| Crystal | Symmetry | experiment | Functional | Volume [Å³ per atom] |
|---|---|---|---|---|
| cubic Ca<sub>2</sub>MgAg | Fm-3m, no. 225 | - | r2SCAN meta-GGA | 28 |
| monoclinic NO<sub>3</sub>I | P2<sub>1</sub>, no. 4 | - | r²SCAN+D4 | 18 |
| tetragonal La<sub>4</sub>Mg<sub>4</sub>Pb<sub>5</sub> | I4/mmm, no. 139 | - | r2SCAN meta-GGA | 31 |
| monoclinic BaZnB<sub>2</sub>O<sub>5</sub> | C2, no. 5 | - | DFT (PBE) | 14 |
| double perovskite Ba<sub>2</sub>YSbO<sub>6</sub> | - | - | DFT (PBE) | 15 |
| inverse spinel nickel aluminate | Imma, no. 74 | - | r2SCAN meta-GGA | 9 |
| Sr2Fe3RhSi4 | P-4m2 | - | r2SCAN meta-GGA | 18 |
| tetragonal CdBeTe<sub>2</sub> | I-42d, no. 122 | - | r2SCAN meta-GGA | 28 |
| tetragonal K<sub>2</sub>AgCuF<sub>6</sub> | P4/mmm, no. 123 | - | r2SCAN meta-GGA | 15 |
| Lu2Mg5S8 | Immm | - | r2SCAN meta-GGA | 20 |
| orthorhombic LiFeTcO<sub>4</sub> | Imma, no. 74 | - | HSE06 hybrid DFT | 10 |
| Li2HgO2 | Fddd | - | HSE06 hybrid DFT | 12 |
| monoclinic ThTeO<sub>4</sub> | P2/c, no. 13 | - | r²SCANh | 14 |
| orthorhombic TiO<sub>2</sub> (titanium dioxide) | Pmmn, no. 59 | TiO2 (P42/mnm): volume 10.40 Å³/atom (diffraction) | r²SCAN+rVV10 | 11 |
| TlI | Cmcm | volume 38.86 Å³/atom (diffraction) | DFT (PBE) | 42 |
| tetragonal H<sub>6</sub>Si<sub>2</sub>O | I4<sub>1</sub>md, no. 109 | H6Si2O (P212121): volume 13.08 Å³/atom (diffraction) | DFT (PBE) | 20 |
| orthorhombic NiB<sub>2</sub> | Pmmn, no. 59 | - | DFT (PBE) | 8 |
| tetragonal La<sub>2</sub>Ta<sub>4</sub>O<sub>13</sub> | I4/mmm, no. 139 | - | r2SCAN meta-GGA | 13 |
| RbBiS2 | R-3m | - | DFT-LDA | 27 |
| monoclinic NaFeO<sub>2</sub> (sodium ferrite) | Cc, no. 9 | NaFeO2 (Pna21): volume 13.60 Å³/atom (diffraction) | r²SCAN+U | 13 |
| monoclinic AgScB<sub>4</sub>S<sub>8</sub> | C2, no. 5 | - | r2SCAN meta-GGA | 17 |
| orthorhombic Ba<sub>2</sub>Fe<sub>2</sub>O<sub>5</sub> (dibarium ferrite) | Pmma, no. 51 | - | r2SCAN meta-GGA | 15 |
| trigonal Ca<sub>2</sub>OCl<sub>2</sub> | P-3m1, no. 164 | - | r²SCAN+rVV10 | 21 |
| orthorhombic KCo<sub>4</sub>S<sub>4</sub> | Cmmm, no. 65 | - | r2SCAN meta-GGA | 21 |